Q: What does r²SCAN give for NaSnP (space group P63mc)?
A: The energy of formation is -0.40 eV per atom.

Q: What does optB88-vdW give for wurtzite CdSe (space group P63mc) (-3% uniaxial strain along [0001])?
A: The computed band gap is 0.55 eV.
Experiment gives unstrained CdSe (wurtzite, P63mc) a band gap of 1.75 eV (300 K).

Task: estimate the GFN1-xTB (tight binding) result for WTi2VS8 (tungsten titanium vanadium sulfide) (space group Cmm2) (remark: doubtful: it relaxed to a cell whose proportions differ from the given one's by over 8%).
Answer: volume 18.3 Å³ per atom

Q: What does GGA-PBE give for ordered In0.4Ga0.6As (space group Imm2) (-2.4% (001) biaxial strain)?
A: The energy relative to the unstrained cell is 8.898 meV/atom and the mean in-plane stress, positive in tension is -2.306 GPa.

Q: What does GGA-PBEsol give for Re3Mn3In2C2 (rhenium manganese indium carbide) (space group P4mm) (remark: not the ground state)?
A: The density of states within about 0.2 eV of the Fermi level is 0.953 states/eV per atom, the spin polarisation near the Fermi level is 2.55 % and the largest spin moment on one atom is 1.962 μB.

Task: estimate the revPBE result for Pt3PdGe2Si2 (space group Pm) (remark: doubtful: it includes the strain energy of another functional's geometry).
Answer: energy of formation -0.51 eV per atom

Task: estimate the DFT-LDA result for Pb3ZrRu2O9 (lead zirconium ruthenium oxide) (space group Cmmm) (remark: doubtful: it includes the strain energy of another functional's geometry).
Answer: energy of formation -1.71 eV per atom

Q: What does GGA-PBE give for Zr2InC MAX phase (space group P63/mmc)?
A: The density is 6.927 g/cm³, the mean distance to the nearest neighbour is 2.527 Å, the lattice constant a is 3.366 Å, the lattice constant c is 15.11 Å and the mean distance from the Zr site to its 3 nearest neighbours is 2.303 Å.
When it is measured, the density is 7.1 g/cm³ (theoretical density from lattice parameters) and a = 3.34, c = 14.91 Å (MAX phase).

Task: estimate the EAM (force field) result for ferrite (iron) (-3% (001) biaxial strain).
Answer: energy relative to the unstrained cell 13.27 meV/atom and mean in-plane stress, positive in tension -5.809 GPa

Task: estimate the MACE-MPA-0 (machine-learned potential) result for GaAl2N3 (space group Cm) (+1% biaxial strain in the (001) plane).
Answer: energy relative to the unstrained cell 2.298 meV/atom and mean in-plane stress, positive in tension 3.287 GPa

Task: estimate the HSE06@PBE result for Al3P2As (space group C222) (+1.6% biaxial strain in the (001) plane).
Answer: computed band gap 2.01 eV

Q: What does PBE+U give for Na3MgCo2F9 (space group P4/mmm)?
A: The volume is 12.9 Å³ per atom.

Q: What does MACE-MPA-0 (machine-learned potential) give for MgGeZn2O4 (space group Ima2)?
A: The lowest optical phonon at the zone centre (negative if imaginary) is -227.3 cm⁻¹.

Q: What does MACE-MPA-0 (machine-learned potential) give for Zr4O7Te (space group Pmm2) (remark: doubtful: it relaxed to a cell whose proportions differ from the given one's by over 8%)?
A: The energy of formation is -3.05 eV per atom.

Q: What does DFT-LDA give for intermetallic Au3In (space group Pm-3m)?
A: The density of states within about 0.2 eV of the Fermi level is 0.305 states/eV per atom.

Q: What does GGA-PBEsol give for TaTiSi2 (space group Cmmm)?
A: The density of states within about 0.2 eV of the Fermi level is 0.544 states/eV per atom.

Q: What does DFT-LDA give for CsPb2I5 (space group I4/mcm)?
A: The hole mass (harmonic mean over directions) is 0.825 m_e.

Task: estimate the DFT-LDA result for a nanosheet of SnSb2Te4.
Answer: electron affinity 4.47 eV

Q: What does GGA-PBE give for YScInN3 (yttrium scandium indium nitride) (space group P3m1)?
A: The elastic constant C33 is 325.8 GPa, the elastic constant C44 is 79.06 GPa, the Poisson's ratio (Hill average) is 0.262, the longitudinal speed of sound in a polycrystal is 6.957 km/s, the transverse speed of sound in a polycrystal is 3.950 km/s and the elastic Debye temperature is 554.8 K.

Task: estimate the PW91 result for Nb2SeC (space group Imm2) (remark: doubtful: it includes the strain energy of another functional's geometry).
Answer: energy of formation -0.42 eV per atom

Task: estimate the GGA-PBE result for intermetallic LiCaMg2 (space group P4/mmm) (under biaxial strain of +3.6% in the (001) plane, other dimensions fixed).
Answer: density of states within about 0.2 eV of the Fermi level 0.579 states/eV per atom and mean in-plane stress, positive in tension 1.739 GPa

Q: What does r²SCAN give for ZrSiGe2 (space group P-4m2)?
A: The density of states within about 0.2 eV of the Fermi level is 0.372 states/eV per atom and the mean Fermi velocity is 3.113 10⁵ m/s.

Q: What does GGA-PBE give for B2 CoTi?
A: The volume is 13.3 Å³ per atom.

Q: What does GGA-PBEsol give for a nanosheet of Pb3GeSSe2Te (+0.75% uniaxial strain along the shortest lattice vector)?
A: The mean electron mass is 0.14 electron masses.

Q: What does LAK give for a sheet of As6SSe4Te4 (remark: doubtful: it includes the strain energy of another functional's geometry)?
A: The energy of formation is 0.06 eV per atom.

Task: estimate the r²SCAN result for MgLaLuO4 (magnesium lanthanum lutetium oxide) (space group I4mm).
Answer: hole mass (harmonic mean over directions) 2.076 m_e

Q: What does WC give for alpha-Sr3P2O8 (space group R-3m) (+2% uniaxial strain along [11-20])?
A: The mean electron mass is 0.44 electron masses.

Q: What does GGA-PBEsol give for AlAs (aluminum arsenide) (space group P63/mmc)?
A: The volume is 21.9 Å³ per atom.
Experimentally, AlAs (F-43m) has a volume of 22.67 Å³/atom (diffraction).

Task: estimate the GGA-PBEsol result for Be2YNbSi2 (beryllium yttrium niobium silicide) (space group P-3m1).
Answer: energy of formation -0.60 eV per atom

Q: What does GGA-PBEsol give for intermetallic Mn2IrCo (space group C2/m) (under 7.5 GPa pressure) (remark: not the ground state)?
A: The lattice constant a is 8.276 Å, the lattice constant b is 2.542 Å, the lattice constant c is 4.289 Å, the density is 13.51 g/cm³, the shortest distance from Ir to its first shell of neighbours is 2.493 Å and the longest distance from Ir to its first shell of neighbours is 2.542 Å.

Q: What does r2SCAN+rVV10 give for ε-gallium(II) selenide?
A: The energy of formation is -0.68 eV per atom.
When GaSe (P-6m2) is measured, the formation enthalpy is -159 kJ/mol (298 K).

Task: estimate the SCAN result for CrSb2 (space group Pnnm).
Answer: density of states within about 0.2 eV of the Fermi level 0.304 states/eV per atom, spin polarisation near the Fermi level -31.33 % and largest spin moment on one atom 3.130 μB
When it is measured, the ordered moment is 1.94 μB (marcasite, for Cr, neutron diffraction).